- B4AsP3(001) surface [I-42m]: r²SCAN (remark: may be polar) surface energy 2.3 J/m²
- Be2SiO4 [I-42d]: HSE06 calculated band gap 8.1 eV; vs expt.: Be2SiO4 (R-3): band gap 8.5 eV (single crystal, 300 K, estimate from VUV reflection and luminescence excitation spectra)
- CsNaLi6Si8O20 [P-1]: r²SCAN+rVV10 volume 13 Å³ per atom
- PdPtGa [Pnma]: r²SCAN magnetic moment 0.0 μB per atom
- CsZnCoTe3 [C2221]: r²SCAN+rVV10 formation energy -0.5 eV per atom
- SrCu2MnN2 [P4/nmm], (111) surface: r²SCAN surface energy 1.1 J/m²
- Sr3Cd3Si4O14 [P1]: HSE06 calculated band gap 4.5 eV
- In3Al3SiS8 [P222]: r²SCAN+rVV10 energy above competing phases 24 meV/atom
- Hf6C4S3 [P3m1]: r²SCAN density 10.09 g/cm³, cohesive energy 7.27 eV/atom, states at Fermi level 0.388 per eV per atom
- Sr6PdTi5V12O48 [P-1]: r²SCAN density 3.65 g/cm³, energy above competing phases 1 meV/atom, cohesive energy 6.03 eV/atom
- Ca3(PO4)2 (tricalcium phosphate) [R-3], (01-18) face: r²SCAN surface energy 0.8 J/m²
- CoNiSi4(101) surface [P4/mmm]: r²SCAN (remark: on (101), O next to Si, H to Ni and Si) energy of H2O's fragments side by side in r2SCAN -0.91 eV